Simulation summary

Crystal  Symmetry  Case  Functional  Cell volume per atom [A^3/atom]  observed
AgGa2Si2As5  P21  -  DFT-r2SCAN  22.4  -
ScMo2C2H  Imm2  -  DFT-r2SCAN  11.1  -
MoNiAl4  F222  -  DFT-r2SCAN  14.1  -
MgSi2O5  Ccc2, No. 37  -  DFT-r2SCAN  14.4  -
Fe2CuS3  Cmc2_1, No. 36  -  DFT-r2SCAN  18.4  Fe2CuS3 (Pnma): volume = 18.68 Å³/atom (diffraction)
Ti3Ba3H2O7  P4/mmm, No. 123  -  DFT-r2SCAN  12.9  -
trirutile Ta2ZnO6  -  -  DFT-r2SCAN  11.5  Ta2ZnO6 (Pbcn): volume = 11.32 Å³/atom (diffraction)
rocksalt YAs  -  nonmagnetic calculation  DFT-r2SCAN  24.7  YAs (Fm-3m): volume = 24.21 Å³/atom (diffraction)